Simulation summary

1. ThCr2Si2-type BaRu<sub>2</sub>As<sub>2</sub> (I4/mmm, No. 139), V<sub>Ba</sub><sup>0</sup>, 25-atom cell, from the pure elements: DFT (LDA) (remark: doubtful: it includes the strain energy of another functional's geometry) ΔE<sub>f</sub> 4.0 eV
2. intermetallic NbW<sub>4</sub> (I4/mmm, No. 139), V<sub>W</sub><sup>0</sup> (next to 8 W), 25-atom cell, W-rich: DFT (r2SCAN) ΔE<sub>f</sub> 4.4 eV
3. hafnium zirconium niobium nitride (HfZr<sub>3</sub>NbN<sub>5</sub>) (Cm, No. 8), V<sub>N</sub><sup>0</sup> (next to 1 Hf and 5 Zr), 30-atom cell, from the pure elements: SevenNet-0 (machine-learned potential) ΔE<sub>f</sub> 3.1 eV
4. Ge2SbGaTe5 (P3m1), neutral Ge-on-Te antisite (next to 3 Sb), 36-atom cell, from the pure elements: DFT (LDA) (remark: doubtful: it includes the strain energy of another functional's geometry) ΔE<sub>f</sub> 0.9 eV
5. Ca2NF (R-3m), neutral N vacancy, 28-atom cell, from the pure elements: DFT (LDA) (remark: doubtful: it includes the strain energy of another functional's geometry) ΔE<sub>f</sub> 3.9 eV
6. ordered InAs<sub>0.5</sub>Sb<sub>0.5</sub> (R3m, No. 160), In<sub>As</sub><sup>0</sup> (site 1 of 2), 32-atom cell, from the pure elements: PET-OMat-S (machine-learned potential) ΔE<sub>f</sub> 1.5 eV
7. barium strontium titanium oxide (BaSrTi<sub>2</sub>O<sub>6</sub>) (Cm, No. 8), O<sub>i</sub><sup>0</sup>, 30-atom cell, from the pure elements: MACE-MPA-0+D3(BJ) (machine-learned potential) ΔE<sub>f</sub> 1.6 eV
8. Hf<sub>4</sub>CN<sub>3</sub> (Pm-3m, No. 221), V<sub>Hf</sub><sup>0</sup> (next to 6 N), 32-atom cell, from the pure elements: DFT (PBE) (remark: doubtful) ΔE<sub>f</sub> 2.4 eV
9. GaAlB<sub>4</sub>N<sub>6</sub> (P3m1, No. 156), V<sub>N</sub><sup>0</sup> (site 3 of 6), 48-atom cell, from the pure elements: MACE-MPA-0 (machine-learned potential) ΔE<sub>f</sub> 4.8 eV
10. PbSi<sub>3</sub>C<sub>3</sub>Sn, V<sub>C</sub><sup>0</sup> (site 1 of 3) in a sheet, 32-atom cell, from the pure elements: MACE-MPA-0 (machine-learned potential) ΔE<sub>f</sub> 3.0 eV
11. WMoSe2Te2 (P3m1), neutral Se vacancy (next to 3 W), 24-atom cell, from the pure elements: r²SCAN+rVV10 (remark: doubtful: it includes the strain energy of another functional's geometry) ΔE<sub>f</sub> 3.6 eV
12. Hf<sub>3</sub>CN<sub>2</sub> (P-3m1, No. 164), V<sub>Hf</sub><sup>0</sup> (next to 6 N), 24-atom cell, from the pure elements: PET-OMAD-S (machine-learned potential) ΔE<sub>f</sub> 3.4 eV
13. In<sub>3</sub>GaPSb<sub>3</sub> (Amm2, No. 38), In<sub>Ga</sub><sup>0</sup>, 32-atom cell, from the pure elements: PET-OMAD-S (machine-learned potential) ΔE<sub>f</sub> 0.2 eV
14. rhombohedral Sb (R-3m, No. 166), H<sub>i</sub><sup>0</sup>, 32-atom cell, from the pure elements: TPSS (remark: doubtful: it includes the strain energy of another functional's geometry) ΔE<sub>f</sub> 1.2 eV
15. ordered Sn<sub>0.5</sub>Si<sub>0.5</sub>O<sub>2</sub> (Cmmm, No. 65), O<sub>i</sub><sup>0</sup>, 24-atom cell, from the pure elements: SevenNet-0+D3(BJ) (machine-learned potential) ΔE<sub>f</sub> 1.4 eV
16. magnesium copper zirconium carbide (MgCu<sub>2</sub>ZrC<sub>2</sub>) (P4/mmm, No. 123), V<sub>C</sub><sup>0</sup>, 24-atom cell, from the pure elements: revTPSS (remark: doubtful: it includes the strain energy of another functional's geometry) ΔE<sub>f</sub> -0.2 eV
17. α-WO<sub>3</sub> (P4/nmm, No. 129), O<sub>i</sub><sup>0</sup>, 32-atom cell, O-rich: DFT (LDA) (remark: doubtful: it includes the strain energy of another functional's geometry) ΔE<sub>f</sub> 3.0 eV
18. Pd (Fm-3m), neutral Pd vacancy, 27-atom cell, from the pure elements: DFT (r2SCAN) (remark: doubtful: it includes the strain energy of another functional's geometry) ΔE<sub>f</sub> 1.1 eV; vs experiment: Pd (Fm-3m): vacancy formation energy 1.85 eV (by positron annihilation)
19. gallium aluminum phosphide (Ga<sub>2</sub>AlP<sub>3</sub>) (P-1, No. 2), Al<sub>i</sub><sup>0</sup>, 24-atom cell, from the pure elements: PBE+D3(BJ) (remark: doubtful: it includes the strain energy of another functional's geometry) ΔE<sub>f</sub> 1.7 eV
20. ordered GaP<sub>0.5</sub>As<sub>0.5</sub> (P-4m2, No. 115), V<sub>P</sub><sup>0</sup>, 32-atom cell, from the pure elements: rSCAN (remark: doubtful: it includes the strain energy of another functional's geometry) ΔE<sub>f</sub> 3.8 eV
21. SnGe4Se2Te3 (Cm), neutral H interstitial, 30-atom cell, from the pure elements: DFT (PBEsol) ΔE<sub>f</sub> 1.2 eV
22. SiC (P6<sub>3</sub>/mmc, No. 194), H<sub>i</sub><sup>0</sup>, 48-atom cell, C-rich: DFT (PBEsol) ΔE<sub>f</sub> 1.4 eV
23. ordered InP<sub>0.5</sub>Sb<sub>0.5</sub> (P3m1, No. 156), V<sub>P</sub><sup>0</sup>, 36-atom cell, from the pure elements: PET-OMat-S+D3(BJ) (machine-learned potential) ΔE<sub>f</sub> 1.7 eV
24. SnBiSbTe<sub>4</sub> (R3m, No. 160), V<sub>Te</sub><sup>0</sup> (next to 3 Bi), 28-atom cell, from the pure elements: DFT (LDA) (remark: doubtful: it includes the strain energy of another functional's geometry) ΔE<sub>f</sub> 1.8 eV
25. hafnium zirconium titanium oxide (HfZrTi<sub>2</sub>O<sub>8</sub>) (Pm, No. 6), V<sub>O</sub><sup>0</sup> (site 3 of 8), 24-atom cell, from the pure elements: DFT (PBEsol) ΔE<sub>f</sub> 6.0 eV
26. ordered Hf<sub>0.5</sub>Zr<sub>0.5</sub>O<sub>2</sub> (P-4m2, No. 115), Hf<sub>Zr</sub><sup>0</sup>, 48-atom cell, from the pure elements: MACE-MPA-0 (machine-learned potential) ΔE<sub>f</sub> -0.6 eV
27. γ-In<sub>2</sub>Se<sub>3</sub>, V<sub>Se</sub><sup>0</sup> (site 1 of 3), 30-atom cell, Se-rich: DFT (PBEsol) (remark: doubtful) ΔE<sub>f</sub> 1.5 eV
28. ordered Ga<sub>0.2</sub>Al<sub>0.8</sub>P (I-4, No. 82), V<sub>P</sub><sup>0</sup> (next to 4 Al), 30-atom cell, from the pure elements: revPBE (remark: doubtful: it includes the strain energy of another functional's geometry) ΔE<sub>f</sub> 4.1 eV
29. Bi<sub>2</sub>Sb<sub>2</sub>SeTe<sub>5</sub> (Cm, No. 8), V<sub>Bi</sub><sup>0</sup> (site 2 of 2), 30-atom cell, from the pure elements: DFT (LDA) (remark: doubtful: it includes the strain energy of another functional's geometry) ΔE<sub>f</sub> 2.7 eV
30. lithium copper zirconium sulfide (LiCuZr<sub>4</sub>S<sub>8</sub>) (I-4m2, No. 119), V<sub>S</sub><sup>0</sup> (next to 1 Li and 3 Zr), 28-atom cell, from the pure elements: PET-MAD-S 1.6 (machine-learned potential) ΔE<sub>f</sub> 4.2 eV
31. In<sub>5</sub>AlN<sub>2</sub>Sb<sub>4</sub> (Pm, No. 6), V<sub>Sb</sub><sup>0</sup> (site 1 of 4), 24-atom cell, from the pure elements: DFT (LDA) (remark: doubtful: it includes the strain energy of another functional's geometry) ΔE<sub>f</sub> 1.8 eV
32. ordered In0.5Ga0.5AlO3 (R3), neutral point defect V(In), 40-atom cell, chemical potentials of the pure elements: DFT (PBEsol) ΔE<sub>f</sub> 8.0 eV